{"formula": "antifluorite Rb2S", "sg": "Fm-3m", "xc": "vdW-DF2", "cell parameter a [Å]": 7.900, "measured": "a = 7.65 Å"}
{"formula": "Heusler-type trimanganese silicide", "xc": "PET-OMATPES (a learned potential that was trained on r2SCAN), at its own relaxed structure and not DFT's", "volume per atom [Å3/atom]": 11, "measured": "volume 11.67 Å³/atom (diffraction)"}